{"compound": "Sc2NiPdSb2", "space_group": "Pm, monoclinic", "method": "HSE06", "calculated smallest direct band-gap energy Eg,dir [eV]": 0.34, "calculated band gap including spin-orbit coupling [eV]": 0.19, "calculated smallest same-k valence-to-conduction gap with SOC [eV]": 0.29}
{"compound": "Na4ThSe4", "space_group": "C2/m", "method": "r²SCAN+rVV10", "calculated smallest direct band-gap energy Eg,dir [eV]": 2.56, "calculated band gap including spin-orbit coupling [eV]": 2.53}
{"compound": "K6HBr5", "space_group": "C2/m, monoclinic", "method": "r²SCAN+rVV10", "calculated smallest direct band-gap energy Eg,dir [eV]": 4.38}
{"compound": "silver astatide (AgAt)", "space_group": "F-43m, cubic", "method": "HSE06", "calculated smallest direct band-gap energy Eg,dir [eV]": 1.43, "calculated band gap including spin-orbit coupling [eV]": 0.56, "calculated smallest same-k valence-to-conduction gap with SOC [eV]": 0.56}
{"compound": "TlMgNpBr6", "space_group": "P-31c, trigonal", "method": "HSE06", "calculated smallest direct band-gap energy Eg,dir [eV]": 3.82}
{"compound": "CuInSnS4", "space_group": "Imma, orthorhombic", "method": "HSE06", "calculated smallest direct band-gap energy Eg,dir [eV]": 1.50, "calculated band gap including spin-orbit coupling [eV]": 1.31, "calculated smallest same-k valence-to-conduction gap with SOC [eV]": 1.49, "experiment": "CuInSnS4 (I-4): band gap 1.4 eV (nanostructure, UV-vis absorption); CuInSnS4 (alloy, Fd-3m): band gap 1.58 eV (80 K, photoluminescence)"}
{"compound": "Mg2P2Se6", "space_group": "C2/m, monoclinic", "method": "HSE06", "calculated smallest direct band-gap energy Eg,dir [eV]": 2.90, "calculated band gap including spin-orbit coupling [eV]": 2.88}
{"compound": "PbPd2Pa2S6", "space_group": "P-1, triclinic", "method": "HSE06", "calculated smallest direct band-gap energy Eg,dir [eV]": 1.66, "calculated band gap including spin-orbit coupling [eV]": 1.43, "calculated smallest same-k valence-to-conduction gap with SOC [eV]": 1.50}
{"compound": "MgPaBr6", "space_group": "C2/m", "method": "HSE06", "calculated smallest direct band-gap energy Eg,dir [eV]": 3.24}
{"compound": "Sn2Sb2Te4S", "space_group": "P-3m1, trigonal", "method": "HSE06", "calculated smallest direct band-gap energy Eg,dir [eV]": 0.34, "calculated band gap including spin-orbit coupling [eV]": 0.08, "calculated smallest same-k valence-to-conduction gap with SOC [eV]": 0.08}
{"compound": "K3GdAt6", "space_group": "C2, monoclinic", "method": "r²SCAN+rVV10", "calculated smallest direct band-gap energy Eg,dir [eV]": 2.39, "calculated band gap including spin-orbit coupling [eV]": 1.48}
{"compound": "C13H15Cl2NO", "space_group": "P2_1, monoclinic", "method": "HSE06", "calculated smallest direct band-gap energy Eg,dir [eV]": 5.28, "calculated band gap including spin-orbit coupling [eV]": 5.15}